Simulation summary

With DFT (r2SCAN), we obtain for TaHfCN [R3m] a mean atomic volume of 11 Å3/atom. Calculations on Si2ON2 (disilicon dinitride oxide) [Pbcn] with DFT (r2SCAN) yield a mean atomic volume of 12 Å3/atom. In experiments on Si2ON2 (Cmc21), the volume is 11.76 Å³/atom (diffraction). With B3LYP, we obtain for Al2TlAuPd2Ti3Li2 [Imm2] a mean atomic volume of 17 Å3/atom. Calculations on TaCu5O6 [P-1] with r2SCAN+U yield a mean atomic volume of 12 Å3/atom. Calculations on BaTl4Te7 [P4/mbm] with r2SCAN+rVV10 yield a mean atomic volume of 33 Å3/atom. With r2SCAN+rVV10, we obtain for TaOCl2 (tantalum oxide dichloride) [C2/m] a mean atomic volume of 20 Å3/atom. With HSEsol, we obtain for B2O3 (boron trioxide) [Pbcn] a mean atomic volume of 7 Å3/atom. Experiment gives B2O3 (P3121) a volume of 9.05 Å³/atom (diffraction). Calculations on PdCa2Na7 [P4/nmm] with DFT (r2SCAN) yield a mean atomic volume of 34 Å3/atom. Calculations on MgYTe2 [P-3m1] with vdW-DF-cx yield a mean atomic volume of 28 Å3/atom. With r2SCAN+rVV10, we obtain for In27Rb8Sb19 [R3m] a mean atomic volume of 34 Å3/atom. Calculations on Cu3Al [P63/mmc] with DFT (r2SCAN) yield a mean atomic volume of 12 Å3/atom. With r2SCAN+rVV10, we obtain for Ga2Ti2TaNbO12 [Cmm2] a mean atomic volume of 11 Å3/atom. Calculations on Ru3TaC [Pm-3m] with r2SCAN+rVV10 yield a mean atomic volume of 13 Å3/atom. Calculations on Sc4Te3I2 [P-3m1] with vdW-DF-cx yield a mean atomic volume of 27 Å3/atom. With DFT (r2SCAN), we obtain for SnGaAgSiP4 [I-4] a mean atomic volume of 21 Å3/atom. With r2SCAN+rVV10, we obtain for PaAsSe [P4/nmm] a mean atomic volume of 23 Å3/atom. Calculations on Bi2CdO [P2/m] with DFT (r2SCAN) yield a mean atomic volume of 24 Å3/atom. With DFT (r2SCAN), we obtain for PdNi4Co4 [I4/mmm] a mean atomic volume of 11 Å3/atom. Calculations on BiSbTeSe2 [R3m] with DFT (r2SCAN) yield a mean atomic volume of 31 Å3/atom. With DFT (r2SCAN), we obtain for HgAg2SiTe4 [Pc] a mean atomic volume of 32 Å3/atom. Calculations on H2O (water) [Cmc2_1] with optB86b-vdW yield a mean atomic volume of 10 Å3/atom. In the lab, it shows a volume of 10.72 Å³/atom (diffraction). Calculations on V4CaO11 [C2/m] with DFT (r2SCAN) yield a mean atomic volume of 14 Å3/atom. Calculations on NbHfGaO6 [I-4] with DFT (r2SCAN) yield a mean atomic volume of 11 Å3/atom. With DFT (r2SCAN), we obtain for AlOF (aluminium oxyfluoride) [Cmmm] a mean atomic volume of 9 Å3/atom.